Computed values

PET-OMAD-S+D3(BJ) (machine-learned potential) run on KNaSb2Zn2 in P-3m1 finished: formation enthalpy = -0.3 eV/atom
HSEsol run on BInNP in R3m finished: V/N = 14 A^3/atom
r2SCAN meta-GGA run on Cs2Pt in Fm-3m finished: V/N = 45 A^3/atom
MACE-MPA-0 (machine-learned potential) run on CdHgO2 in P6_3/mmc finished: minimum optical phonon frequency ω_min at the Γ point (imaginary modes negative) = 19.71 1/cm
DFT (PBEsol) run on Sc3Os3Ge2Si in P-62m (remark: without LO-TO splitting) finished: highest Γ-point phonon frequency = 446 1/cm
r2SCAN meta-GGA run on CuMg2Sc in F-43m finished: V/N = 19 A^3/atom
r2SCAN meta-GGA run on CSi3 in Pmmn finished: V/N = 15 A^3/atom
HSE06 hybrid DFT run on B1 cadmium(II) selenide, -2.4% biaxial strain in the (110) plane finished: V/N = 22 A^3/atom [experiment: unstrained CdSe (P63mc): volume = 28.05 Å³/atom (diffraction)]
HSE06+D3 run on TeS2 (tellurium disulfide) in R-3m finished: V/N = 25 A^3/atom
DFT (PBEsol) run on In6O12W in R-3, -3.6% uniaxial strain along [0001] finished: E_strain = 10.53 meV per atom, σ (uniaxial, tension positive) = -7.708 GPa
HSE06 hybrid DFT run on Ge2NbO8Zr in Immm, at 5 GPa finished: calculated band gap = 0.0 eV
DFT (PBEsol) run on Mo3N4Nb3 in P4mm finished: formation enthalpy = -0.9 eV/atom
r2SCAN meta-GGA run on Al3In2N5 in R3m, +2% biaxial strain in the (0001) plane, other dimensions held finished: ε(0) = 10
HSE06 hybrid DFT run on Ag3TaTi4 in P4/mmm (remark: without LO-TO splitting) finished: highest Γ-point phonon frequency = 246 1/cm
r2SCAN meta-GGA run on Ca3Cu2P4Zn2 in P-3m1, -1.5% uniaxial strain along [0001] finished: strain averaged over the two transverse directions = 0.242 %
DFT (PBEsol) run on Ag4AuSn in C2, -3.6% uniaxial strain along [001] finished: V/N = 17 A^3/atom